Simulation summary

potassium hexafluoromanganate(IV) (space group Fm-3m)
functional: r2SCAN+U
V/N: 14.9 A^3/atom

CoMn5 (space group Cmmm)
functional: r²SCAN
V/N: 13.6 A^3/atom

Ga15Ag16SbTe8S24 (space group P1)
functional: r2SCANh
V/N: 23.8 A^3/atom

beta-thorium disilicide
functional: r²SCAN
V/N: 20.4 A^3/atom
experimental value: volume = 19.35 Å³/atom (diffraction)

Ga3Rh2Fe3 (space group R3m)
functional: r²SCAN
V/N: 13.1 A^3/atom

Ag8Mg15Al8SnTe32 (space group I-4)
functional: r²SCAN
V/N: 32.6 A^3/atom

In2SbAs (space group P-4m2)
functional: r2SCAN+rVV10
V/N: 31.3 A^3/atom

Nb4GaB (space group P4/mcc)
functional: r²SCAN
V/N: 15.4 A^3/atom

CrMoC (space group P21/c)
functional: GGA-PBEsol
V/N: 10.9 A^3/atom

SrTl2Te2 (space group R-3m)
functional: r2SCAN+rVV10
V/N: 36.0 A^3/atom

cubic strontium fluoride (space group Fm-3m)
functional: r²SCAN
V/N: 16.2 A^3/atom
experimental value: volume = 16.26 Å³/atom (diffraction)

ScYSe2 (space group R3m)
functional: r2SCAN+rVV10
V/N: 22.1 A^3/atom

Fe6MgGe6 (space group P6/mmm)
functional: r²SCAN
V/N: 13.8 A^3/atom
experimental value: volume = 13.76 Å³/atom (diffraction)

Zr16GeSi7 (space group I422)
functional: r²SCAN
V/N: 19.5 A^3/atom

CuNi2Ti (space group Pmmn)
functional: r²SCAN
V/N: 11.9 A^3/atom

VLaSb3 (space group Pbcm)
functional: r2SCAN+rVV10
V/N: 25.9 A^3/atom

Ga3SbTe3 (space group Cm)
functional: r2SCAN+rVV10
V/N: 30.5 A^3/atom

Sn7Ti8CuF48 (space group I4/mmm)
functional: PBE0
V/N: 18.9 A^3/atom

CuLa3O6 (space group P2/m)
functional: r2SCAN+U
V/N: 14.9 A^3/atom

V3TaC (space group Pnma)
functional: GGA-PBEsol
V/N: 11.9 A^3/atom

AgCuZnSnTe4 (space group I-4)
functional: r²SCAN
V/N: 30.4 A^3/atom

In15Ag16SbSe16S16 (space group C2)
functional: HSEsol
V/N: 25.5 A^3/atom

hexagonal cadmium sulfide
functional: HSE
V/N: 25.5 A^3/atom
experimental value: volume = 25.12 Å³/atom (diffraction)

W2CoYO8 (space group P1)
functional: r2SCAN+U
V/N: 11.9 A^3/atom

Hg2AgF3 (space group C2/m)
functional: r2SCAN+D4
V/N: 16.8 A^3/atom

Y2Fe3Al (space group R-3m)
functional: r²SCAN
V/N: 17.5 A^3/atom

Mg4Te3S (space group P-43m)
functional: r2SCAN+rVV10
V/N: 30.3 A^3/atom

Cr7LuBa8F40 (space group P1)
functional: r2SCAN+U
V/N: 14.2 A^3/atom

La4O4Se3 (space group Amm2)
functional: r²SCAN
V/N: 21.2 A^3/atom
experimental value: volume = 21.02 Å³/atom (298 K, diffraction)

BiScS2 (space group P21/m)
functional: r2SCAN+rVV10
V/N: 24.6 A^3/atom

Ag2CuPSe4 (space group I-4)
functional: r²SCAN
V/N: 23.3 A^3/atom

YSc2Mg2 (space group Cmcm)
functional: r²SCAN
V/N: 25.4 A^3/atom